First-principles data

1. ScFe4Si2 (space group P4_2/mnm, #136), neutral scandium vacancy, supercell size: 28 atoms: PBEsol mean outward relaxation of the nearest neighbours around the defect -0.040 Å, maximum host-atom displacement 0.285 Å
2. Be2Zn3SSe4 (space group I-4m2), (100) surface, 3.8 Å film: PBEsol valence band maximum below the vacuum level 5.51 eV
3. CdZn5SSe5 (space group P3m1, #156), gallium at the zinc position (site 1 of 5), 1 out of 15: PBEsol (remark: doubtful: the moment doesn't fit the electron count, so bands are partly filled on this k-mesh) M_tot per cell 0.875 Bohr magnetons, maximum local spin moment 0.188 Bohr magnetons
4. Cs3Au2Br (space group P4/mmm, #123): r²SCAN formation energy from the elements -0.95 eV/atom
5. Ta4Se3S5 (space group Cm): r2SCAN+D3(BJ) near-Fermi-level density of states (DOS, window half-width ≈ 0.4 eV) 0.439 states/eV per atom, shear modulus (VRH average) 25.07 GPa, Young's modulus (Voigt–Reuss–Hill average) 63.41 GPa, mixing energy relative to TaSe2 and TaS2 in the R-3m structure 0.277 meV atom⁻¹, VRH Poisson's ratio 0.265
6. AuInBi (space group C2/m, #12): r²SCAN near-Fermi-level density of states (DOS, window half-width ≈ 0.4 eV) 0.359 states/eV per atom
7. Zr5Pb3Se (space group P6_3/mcm, #193), tellurium at the selenium position, 1 out of 4: LDA (remark: doubtful: it includes the strain energy of another functional's geometry) energy of substitution 1.82 eV
8. ZrSnS3Te (space group P3m1), neutral S vacancy (site 2 of 3), 24-atom cell, from the pure elements: rVV10 formation energy E_f 1.48 eV
9. MgCdSTe (space group R3m, #160), (11-20) surface, 4.3 Å thick layer: r2SCAN+D3(BJ)-ATM surface energy 0.37 J/m^2
10. KHS (space group R3m, #160), (11-20) surface, 12.3 Å thick layer: HSE06 valence band maximum below the vacuum level 5.51 eV
11. ZrNb2C2 (space group Immm, #71), (100) surface, 6.4 Å thick layer: r²SCAN theoretical bandgap energy 0.00 eV
12. In2GaP2As (space group Cm, #8), (010) surface, 10.2 Å thick layer: SCAN+rVV10 electron affinity (EA) 4.06 eV
13. Nb2Ni (space group I4/mcm, #140), (100) surface, 6.2 Å thick layer: r²SCAN surface energy 2.72 J/m^2
14. WMoPd4 (space group P4/mmm): r²SCAN lattice parameter a 2.752 Å, lattice constant c 11.88 Å
15. PtCu3Zn4 (space group Pmma), Al substituting for Zn (site 2 of 2), 1 in 16: AM05 near-Fermi-level density of states (DOS, window half-width ≈ 0.4 eV) 0.290 states/eV per atom
16. Ca5RhPd4 (space group P4/mmm, #123), (101) surface, 10.3 Å thick layer: r2SCAN+rVV10 surface energy 1.21 J/m^2
17. Y3ScIn4 (space group P4/mmm, #123), neutral indium-on-yttrium antisite defect (8-fold site), supercell size: 32 atoms: r2SCAN+SOC near-Fermi-level density of states (DOS, window half-width ≈ 0.4 eV) 0.609 states/eV per atom
18. PBr5 (space group Pbcm, #57), neutral phosphorus vacancy, Br-rich case, periodic cell with 48 atoms: r²SCAN (remark: doubtful: it includes the strain energy of another functional's geometry) formation energy E_f -0.22 eV
19. Ga6Te4SeS (space group Cm): MACE-MPA-0+D3(BJ) (machine-learned potential) incompressibility 23 GPa
20. Sr2AuBi (space group Fm-3m, #225): PBEsol atomic volume 30.3 A^3/atom
21. CuAlSeTe (space group I212121), Bi substituting for Se, 1 in 8: SevenNet-0 (machine-learned potential) energy of substitution 1.98 eV
22. M-GdNbO4, ruthenium at the niobium position, 1 out of 4: HISS (remark: doubtful: a missing or small moment may come from starting with too little spin, or none) theoretical widest band gap in the vicinity of the Fermi level 2.846 eV, theoretical gap between the highest occupied and lowest unoccupied levels 2.846 eV, M_tot per cell 29 Bohr magnetons; vs experimental value: GdNbO4 (C2/c): optical gap 4.93 eV (from a fit that allows for excitons, at an unstated temperature, by diffuse reflectance, on a powder)
23. Ti9MnGe7 (space group P3), close pair: HSEsol (remark: doubtful: it includes the strain energy of another functional's geometry) pair interaction energy (negative = attractive) 0.100 eV
24. TaIrSi (space group Pnma, #62): optPBE-vdW near-Fermi-level density of states (DOS, window half-width ≈ 0.4 eV) 0.316 states/eV per atom